KMoO2(PO4) (space group Fddd) was studied in DFT-r2SCAN, where its calculated lowest direct bandgap equals 3.16 eV.
ScWB4 (space group Immm) was studied in DFT-r2SCAN, where its ΔHf equals -0.68 eV/atom.
Within RPBE, the Rh3Ru/Ru(0001) surface is found to have a d-band centroid of -1.88 eV and a lowest energy of exchange with the subsurface layer of 0.45 eV.
Within DFT-r2SCAN, the (1 0 -1) surface plane of Ra2Pd2AuTl (space group Cm) is found to have a surface energy of 0.40 J m-2.
ordered In0.5Al0.5Se (space group I4/mcm) was studied in DFT-HSE06, where its calculated lowest direct bandgap equals 0.42 eV.
Within HSE06+D3, ScAlAs2 (space group P3m1) is found to have a volume of 21.3 Å^3/atom.
Within r2SCAN+rVV10, Li3TaO4 (lithium orthotantalate) (space group I4/mmm) is found to have a magnetic moment per atom of 0.00 μB/atom.
ZnSnF6 (zinc hexafluorostannate) (space group R-3) was studied in r2SCAN+rVV10, where its magnetic moment per atom equals 0.00 μB/atom.
Within DFT-PBEsol, +2.5%-strained 3C-SiC(111) with 66.7% F and 33.3% Br coverage on its Si face (remark: counted from the hydrogen-terminated face) is found to have an induced surface stress of -0.544 N/m.
Within DFT-r2SCAN, rock-salt europium monoxide is found to have a calculated bandgap energy of 0.00 eV. Experimentally, EuO (Fm-3m) has a band gap of 1.12 eV (between 4f and 5d states).
Within r2SCAN+U, scaled to measurement, scheelite-type SrZnF4 is found to have a photoluminescence (PL) emission energy of divalent manganese from r2SCAN with a Hubbard U correction of 2.16 eV.
LuNiBC (space group P4/nmm) was studied in DFT-r2SCAN, where its volume equals 11.3 Å^3/atom.
Within r2SCAN+rVV10, Cs2Zn3O4 (space group C2/c) is found to have a ΔHf of -1.58 eV/atom.
HfTa2C3 (space group Immm) was studied in DFT-r2SCAN, where its calculated bandgap energy equals 0.00 eV.
Cd2GeO4 (cadmium orthogermanate) (space group Ama2) was studied in r2SCAN+rVV10, where its calculated bandgap energy equals 1.58 eV. Experimentally, Cd2GeO4 (Pnma) has a band gap of 3.15 eV (powder, photoelectrolysis spectra).
Within DFT-r2SCAN, BeGa2O4 (space group I-42d) is found to have a calculated density of 5.02 g/cm³, an E_compound − E_competing phases of 43 meV atom⁻¹ and an E_coh per atom of 5.28 eV/atom.